crystal, symmetry, case, functional, remark, result, measured
cubic TiFeIrIn, "F-43m, #216", -, RPA@r2SCAN, -, ΔEf -0.39 eV atom⁻¹, -
monoclinic Zn3Sn2SiP6, "C2, #5", -, PBEsol, -, frequency of the lowest Γ-point optical mode (negative values denote imaginary frequencies) 78.08 cm⁻¹, -
monoclinic InBiTe2, "C2/m, #12", -, PBEsol, -, Debye temperature from elastic constants 101.9 K, -
pyrochlore Cd2Sb2O7, -, -, DD-r2SCANH, -, calculated lowest direct bandgap 3.356 eV, -
Ti2Rh, Fd-3m, -, HSE06, -, average DOS within approximately ±0.2 eV of the Fermi level 1.270 states/eV per atom, -
cubic Sn3Si5, "P-43m, #215", -, LDA, -, ΔEf 0.13 eV atom⁻¹, -
Ba2LiAuO4, P4/mmm, -, HSE06, -, calculated lowest direct bandgap 2.653 eV; direction-averaged hole mass mh (harmonic mean) 1.244 m0; GH 32.94 GPa; polycrystalline Young's modulus (Hill) 87.55 GPa; Hill-averaged Poisson ratio 0.329; polycrystalline P-wave velocity 4.273 km s⁻¹, -
rhombohedral Ca2ZrPbO6, "R3, #146", -, r²SCAN, -, εs 17.9, -
rhombohedral ZnGeN2, "R-3m, #166", lattice fixed to that of ZnSiN2, DD-RSH-CAM, -, calculated lowest direct bandgap 3.694 eV, "unstrained ZnGeN2 (Pna21): band gap 3.2 eV (powder, diffuse reflectance at room temperature)"
hexagonal MoWSe4, "P-6m2, #187", -, vdW-DF2, -, calculated E_gap 0.76 eV, "Mo0.5W0.5Se2 (monolayer, P63/mmc): optical gap 1.65 eV (monolayer, 12 K, photoluminescence)"
monoclinic ScVO4, "P2/c, #13", "-2.4% uniaxial deformation along [010], cell otherwise fixed", PBEsol, doubtful: two programs disagree under PBEsol, εs 27.2, -
orthorhombic Zr3Mo, "Immm, #71", -, OFR2, -, calculated E_gap 0.00 eV, -
In2GaAlSb3As, P1, -2% biaxial strain in the (001) plane, r²SCAN, -, longest Al–neighbour distance in the first coordination sphere 2.664 Å; (001) out-of-plane strain 1.948 %, -
ZrC2, P6/mmm, -, AM05, -, average volume per atom 9.3 Å³ per atom, -
triclinic PN2Br5, "P1, #1", -, rVV10, -, CBM effective mass 1.14 m0, -
trigonal Ni2Ga2Sn, "P-3m1, #164", "biaxial ε∥ = -1.5%, (0001) plane", r2SCAN-L, -, calculated E_gap 0.00 eV, -
monoclinic AuAsTe4, "C2/m, #12", -, HSE06, -, average DOS within approximately ±0.2 eV of the Fermi level 0.468 states/eV per atom, -
tetragonal Ba2ScO3F, "P4/nmm, #129", uniaxial strain ε = -1.6% along [001], HSE06, -, mean transverse normal strain 0.435 %, -
cubic TaNi4Ga, "F-43m, #216", -, HSE06, doubtful: it includes the strain energy of another functional's geometry, ΔEf -0.16 eV atom⁻¹, -
trigonal InGaSTe, "P-3m1, #164", "biaxial ε∥ = -1%, (0001) plane", BEEF-vdW, -, average volume per atom 30.4 Å³ per atom, -
rhombohedral MgZn4S4Se, "R3m, #160", -, PBEsol, -, ΔEf -0.90 eV atom⁻¹, -
tetragonal ScZrTaO6, "P42nm, #102", "biaxial ε∥ = -1.2%, (001) plane", r2SCAN+rVV10, -, strain-induced change in total energy 4.098 meV per atom; half-trace of the in-plane stress tensor (compression negative) -4.580 GPa, -
monoclinic La4GaPS2, "P2/m, #10", -, HSE06, -, average DOS within approximately ±0.2 eV of the Fermi level 0.238 states/eV per atom, -
rhombohedral InGa3Al3As7, "R3m, #160", -, r²SCAN, -, a-axis lattice constant 4.054 Å; lattice parameter c 69.65 Å; volumetric mass density 4.671 g/cm3; average nearest-neighbor distance 2.465 Å, -